niobium indium carbide MAX phase
functional: r2SCAN
volume: 16 Å³ per atom

hcp magnesium (P63/mmc), at 4 GPa
functional: r2SCAN
volume: 21 Å³ per atom
lab value: Mg (P63/mmc) at ambient pressure: volume 23.79 Å³/atom (diffraction)